{"compound": "BeZnS2", "space_group": "P3m1", "method": "PET-MAD-S 1.6 (machine-learned potential)", "remark": "without LO-TO splitting", "maximum zone-center phonon frequency (no LO-TO splitting) [cm-1]": 580}
{"compound": "B2 MgLa", "space_group": "Pm-3m", "system": "uniaxially strained by +2% along [001]", "method": "LDA", "remark": "without LO-TO splitting", "maximum zone-center phonon frequency (no LO-TO splitting) [cm-1]": 208}
{"compound": "CaGaSiH", "space_group": "P3m1", "method": "MACE-MPA-0 (machine-learned potential)", "remark": "without LO-TO splitting", "maximum zone-center phonon frequency (no LO-TO splitting) [cm-1]": 1171}
{"compound": "chalcopyrite AgAlS2", "space_group": "I-42d", "method": "PBEsol", "remark": "without LO-TO splitting", "maximum zone-center phonon frequency (no LO-TO splitting) [cm-1]": 435}
{"compound": "rock salt CsF", "space_group": "Fm-3m", "measured": "CsF (Fm-3m): highest zone-centre phonon 127 cm⁻¹ (film, far-infrared transmission)", "method": "PBEsol", "remark": "without LO-TO splitting", "maximum zone-center phonon frequency (no LO-TO splitting) [cm-1]": 118}
{"compound": "Na3OCl", "space_group": "Pm-3m", "system": "+1.5% biaxial strain in the (001) plane", "method": "PBEsol", "remark": "without LO-TO splitting", "maximum zone-center phonon frequency (no LO-TO splitting) [cm-1]": 425}
{"compound": "LiBSiO4", "space_group": "I-4", "method": "PBEsol", "remark": "without LO-TO splitting", "maximum zone-center phonon frequency (no LO-TO splitting) [cm-1]": 976}
{"compound": "Ta2RhCu", "space_group": "I4/mmm", "method": "SevenNet-0 (machine-learned potential)", "remark": "without LO-TO splitting", "maximum zone-center phonon frequency (no LO-TO splitting) [cm-1]": 210}
{"compound": "AlB2-type ScB2", "space_group": "P6/mmm", "system": "+1.6% biaxial strain in the (10-10) plane, other dimensions held", "method": "PBEsol", "remark": "without LO-TO splitting", "maximum zone-center phonon frequency (no LO-TO splitting) [cm-1]": 760}
{"compound": "Cs2SiF6", "space_group": "Fm-3m", "measured": "highest zone-centre phonon 723 cm⁻¹ (powder, infrared absorption in Nujol mull)", "method": "PBEsol", "remark": "without LO-TO splitting", "maximum zone-center phonon frequency (no LO-TO splitting) [cm-1]": 709}
{"compound": "Ti2MoCN2", "space_group": "P3m1", "method": "PET-OMat-S (machine-learned potential)", "remark": "without LO-TO splitting", "maximum zone-center phonon frequency (no LO-TO splitting) [cm-1]": 644}
{"compound": "rock-salt RbBr", "space_group": "Fm-3m", "measured": "RbBr (Fm-3m): highest zone-centre phonon 88 cm⁻¹ (film, far-infrared transmission)", "method": "PBEsol", "remark": "without LO-TO splitting", "maximum zone-center phonon frequency (no LO-TO splitting) [cm-1]": 86}